1. cobalt chloride (CoCl2), two-dimensional crystal: r²SCAN largest on-site spin moment 2.629 μ_B
2. indium manganese tin telluride (In2MnSnTe4) [I-42m]: LAK largest on-site spin moment 4.287 μ_B
3. tantalum vanadium nickel boride (Ta2V2Ni2B) [I-4m2]: GGA-PBE largest on-site spin moment 0.240 μ_B
4. sodium lanthanum manganese oxide (NaLaMn2O6) [P4/mmm], ferromagnetic configuration: GGA-PBE largest on-site spin moment 2.804 μ_B
5. manganese gallium aluminum oxide (Mn4GaAlO7) [P63/mmc]: r²SCAN largest on-site spin moment 4.430 μ_B
6. manganese molybdenum oxide (Mn2Mo2O7) [Fdd2]: PBE+U largest on-site spin moment 4.600 μ_B
7. manganese tin oxide (Mn4Sn4O13) [F-43m]: r²SCAN largest on-site spin moment 2.830 μ_B
8. MnRh2O4 [Fd-3m], +4.5% shear strain between [001] and [110]: GGA-PBE (remark: doubtful: differences from other cells or methods may come from unequal k-meshes, smearings or other settings) largest on-site spin moment 3.770 μ_B
9. copper chloride (CuCl2), two-dimensional crystal, biaxial strain ε_∥ = +2%: GGA-PBE largest on-site spin moment 0.489 μ_B
10. nickel oxide (NiO) [R-3m]: LDA largest on-site spin moment 1.189 μ_B [lab value: ordered moment 2 μB (rhombohedral, for Ni, neutron diffraction)]
11. BaNi2Si2O7 [Cmcm]: r²SCAN largest on-site spin moment 1.690 μ_B
12. NaFeP2S7 [C2]: LAK largest on-site spin moment 2.789 μ_B
13. barium manganese chromium oxide (Ba2MnCrO6) [P4/mmm]: HSE06 (remark: not the ground state) largest on-site spin moment 2.853 μ_B
14. Ni2SiO4 spinel, under biaxial strain of -2.4% in the (111) plane: AM05 largest on-site spin moment 1.560 μ_B [lab value: unstrained Ni2SiO4 (Pnma): ordered moment 2.03 μB (for Ni, 2 K, neutron powder diffraction)]
15. Tl2CrI6O18 [R-3]: PBE+U largest on-site spin moment 2.230 μ_B
16. magnesium chromium manganese oxide (Mg2CrMn2O8) [Pmn21]: PBE+U largest on-site spin moment 3.130 μ_B
17. YCrSeO6 [P-31c]: r²SCAN largest on-site spin moment 2.800 μ_B
18. rutile NiF2: mBJ largest on-site spin moment 1.858 μ_B [lab value: ordered moment 2 μB (rutile, for Ni)]
19. cesium ruthenium chloride (Cs2RuCl6) [Fm-3m]: GGA-PBE largest on-site spin moment 1.230 μ_B
20. rhombohedral BiFeO3: GGA-PBE largest on-site spin moment 3.701 μ_B [lab value: ordered moment 3.8 μB (for Fe, approximate)]
21. SrEu3O4 [Pm-3m], on the lattice of BaEu3O4: HSE06 largest on-site spin moment 6.802 μ_B
22. Li12Mn4SO11 [Amm2], +3% (010) biaxial strain, out-of-plane dimension fixed: GGA-PBEsol (remark: not the ground state) largest on-site spin moment 2.926 μ_B, strain energy 9.517 meV per atom, direction-averaged in-plane stress σ_ip (positive for tension) 4.573 GPa
23. MnSb2O4 [P42/mbc]: PBE+U largest on-site spin moment 4.610 μ_B [lab value: ordered moment 4.32 μB (for Mn, at 5 K, by neutron diffraction, on a powder)]
24. DyTlSeTe [R3m]: HSEsol largest on-site spin moment 4.767 μ_B
25. Hf3VS8 [P-3m1], -1% biaxial strain in the (0001) plane: LDA largest on-site spin moment 1.070 μ_B
26. NdBO3 [Pnma], at 3 gigapascals: HSE06 largest on-site spin moment 2.898 μ_B
27. CrOCl, sheet: HSE06 largest on-site spin moment 2.931 μ_B
28. H2MnO2, two-dimensional crystal, biaxial strain ε_∥ = +2%: HSE06 largest on-site spin moment 4.611 μ_B
29. SrCaTiMnO6 [Pmmm], under biaxial strain of -0.75% in the (001) plane: GGA-PBEsol largest on-site spin moment 2.285 μ_B, strain energy 1.563 meV per atom, direction-averaged in-plane stress σ_ip (positive for tension) -2.945 GPa
30. hafnium niobium chromium nitride (Hf3Nb2Cr3N8) [Pm], under biaxial strain of +3% in the (100) plane: HSEsol largest on-site spin moment 2.334 μ_B
31. Fe2Pd intermetallic [P-6m2]: GGA-PBEsol largest on-site spin moment 2.795 μ_B
32. lithium magnesium manganese oxide (Li2MgMn3O8) [R-3m], uniaxial strain ε = -2.4% along [0001]: r²SCAN largest on-site spin moment 2.869 μ_B [lab value: unstrained Li2MgMn3O8 (cation-ordered cubic spinel, P4332): ordered moment 3 μB (powder, for Mn, 1.8 K, SQUID magnetisation isotherm up to 7 T)]